[GW (G0W0@LDA)] TiZrO4 in P-4m2: calculated band gap = 3.86 eV [expt.: TiZrO4 (alloy, Pbcn): band gap 3.65 eV (diffuse reflectance at room temperature)]